{"formula": "alpha-lanthanum disulphide", "xc": "DFT-r2SCAN", "remark": "without LO-TO splitting", "highest optical phonon frequency at Γ [1/cm]": 421}
{"formula": "K3NaSn3Se8 (potassium sodium tin selenide)", "sg": "P4/nbm", "xc": "r2SCAN+rVV10", "remark": "without LO-TO splitting", "highest optical phonon frequency at Γ [1/cm]": 267}
{"formula": "beta-silver orthovanadate", "xc": "DFT-r2SCAN", "remark": "has imaginary modes; without LO-TO splitting", "highest optical phonon frequency at Γ [1/cm]": 795, "observed": "Ag3VO4 (C2/c): highest zone-centre phonon = 822 cm⁻¹ (powder, 295 K, Raman spectroscopy)"}
{"formula": "RbCr5S8 (rubidium chromium sulfide)", "sg": "C2/m", "xc": "DFT-r2SCAN", "remark": "without LO-TO splitting", "highest optical phonon frequency at Γ [1/cm]": 376}
{"formula": "AgAsSe2", "sg": "P4mm", "xc": "DFT-r2SCAN", "remark": "has imaginary modes; without LO-TO splitting", "highest optical phonon frequency at Γ [1/cm]": 265}
{"formula": "Sr2CuO2Cl", "sg": "R-3m", "xc": "DFT-r2SCAN", "remark": "without LO-TO splitting", "highest optical phonon frequency at Γ [1/cm]": 648}
{"formula": "Ba3Rh2RuO9 (barium rhodium ruthenium oxide)", "sg": "R3m", "xc": "DFT-r2SCAN", "remark": "has imaginary modes; without LO-TO splitting", "highest optical phonon frequency at Γ [1/cm]": 679}
{"formula": "K2MoO2S2", "sg": "C2/c", "xc": "r2SCAN+rVV10", "remark": "without LO-TO splitting", "highest optical phonon frequency at Γ [1/cm]": 882}
{"formula": "LiBeSb (lithium beryllium antimonide)", "sg": "P63mc", "xc": "DFT-r2SCAN", "remark": "without LO-TO splitting", "highest optical phonon frequency at Γ [1/cm]": 457}
{"formula": "MnPS3 (manganese thiophosphate)", "sg": "C2/m", "xc": "PBEsol+U", "remark": "without LO-TO splitting", "highest optical phonon frequency at Γ [1/cm]": 558, "observed": "highest zone-centre phonon = 580.2 cm⁻¹ (monoclinic layered, single crystal, 300 K, Raman)"}
{"formula": "Co2Pd2O7 (cobalt palladium oxide)", "sg": "Fd-3m", "xc": "r2SCAN+U", "remark": "without LO-TO splitting", "highest optical phonon frequency at Γ [1/cm]": 752}
{"formula": "AuGeP", "sg": "C2", "xc": "DFT-r2SCAN", "remark": "without LO-TO splitting", "highest optical phonon frequency at Γ [1/cm]": 431}
{"formula": "FeTi2O5 (ferrous dititanate)", "sg": "C2/c", "xc": "r2SCAN+U", "remark": "without LO-TO splitting", "highest optical phonon frequency at Γ [1/cm]": 768}
{"formula": "Ca3GaAs3 (calcium gallium arsenide)", "sg": "Pnma", "xc": "DFT-r2SCAN", "remark": "without LO-TO splitting", "highest optical phonon frequency at Γ [1/cm]": 264}
{"formula": "Ag2CrO4 (disilver chromate)", "sg": "Fd-3m", "xc": "DFT-r2SCAN", "remark": "without LO-TO splitting", "highest optical phonon frequency at Γ [1/cm]": 838}
{"formula": "olivine-type Ca2SnS4", "xc": "r2SCAN+rVV10", "remark": "without LO-TO splitting", "highest optical phonon frequency at Γ [1/cm]": 382}
{"formula": "SrMnAsF", "sg": "P4/nmm", "xc": "DFT-r2SCAN", "remark": "without LO-TO splitting", "highest optical phonon frequency at Γ [1/cm]": 293}
{"formula": "RbLiS (rubidium lithium sulfide)", "sg": "P4/nmm", "xc": "DFT-r2SCAN", "remark": "without LO-TO splitting", "highest optical phonon frequency at Γ [1/cm]": 393}
{"formula": "Ca2CrVO6 (calcium chromium vanadium oxide)", "sg": "P21/c", "xc": "r2SCAN+U", "remark": "without LO-TO splitting", "highest optical phonon frequency at Γ [1/cm]": 777}
{"formula": "MnCr2O8 (manganese chromium oxide)", "sg": "P-3", "xc": "r2SCAN+U+rVV10", "remark": "without LO-TO splitting", "highest optical phonon frequency at Γ [1/cm]": 1081}
{"formula": "CuC2O2N2H10Cl2", "sg": "P-1", "xc": "r2SCAN+rVV10", "remark": "without LO-TO splitting", "highest optical phonon frequency at Γ [1/cm]": 3382}
{"formula": "La3In2Ga3O12 (lanthanum indium gallium oxide)", "sg": "Ia-3d", "xc": "DFT-r2SCAN", "remark": "without LO-TO splitting", "highest optical phonon frequency at Γ [1/cm]": 684}
{"formula": "BiGeF7", "sg": "P21", "xc": "DFT-r2SCAN", "remark": "without LO-TO splitting", "highest optical phonon frequency at Γ [1/cm]": 655}
{"formula": "K2SrCdSb2 (potassium strontium cadmium antimonide)", "sg": "Pmc21", "xc": "r2SCAN+rVV10", "remark": "without LO-TO splitting", "highest optical phonon frequency at Γ [1/cm]": 159}
{"formula": "NiCo3O8 (nickel cobalt oxide)", "sg": "R-3m", "xc": "r2SCAN+U+rVV10", "remark": "without LO-TO splitting", "highest optical phonon frequency at Γ [1/cm]": 650}
{"formula": "NaCuZrS3 (sodium copper zirconium sulfide)", "sg": "Cmcm", "xc": "DFT-r2SCAN", "remark": "without LO-TO splitting", "highest optical phonon frequency at Γ [1/cm]": 331}
{"formula": "Cs2NaVCl6", "sg": "Fm-3m", "xc": "r2SCAN+U+rVV10", "remark": "without LO-TO splitting", "highest optical phonon frequency at Γ [1/cm]": 309}
{"formula": "Ca2Rh5B4 (calcium rhodium boride)", "sg": "Fmmm", "xc": "DFT-r2SCAN", "remark": "without LO-TO splitting", "highest optical phonon frequency at Γ [1/cm]": 724}
{"formula": "NH4FeBr3", "sg": "P1", "xc": "r2SCAN+U+rVV10", "remark": "without LO-TO splitting", "highest optical phonon frequency at Γ [1/cm]": 3444}
{"formula": "Mn2Fe21B6", "sg": "Fm-3m", "xc": "DFT-r2SCAN", "remark": "without LO-TO splitting", "highest optical phonon frequency at Γ [1/cm]": 603}
{"formula": "CuZnW2O8 (copper zinc tungsten oxide)", "sg": "P1", "xc": "DFT-r2SCAN", "remark": "without LO-TO splitting", "highest optical phonon frequency at Γ [1/cm]": 897}
{"formula": "SrSbF5", "sg": "Pbcm", "xc": "DFT-r2SCAN", "remark": "without LO-TO splitting", "highest optical phonon frequency at Γ [1/cm]": 541}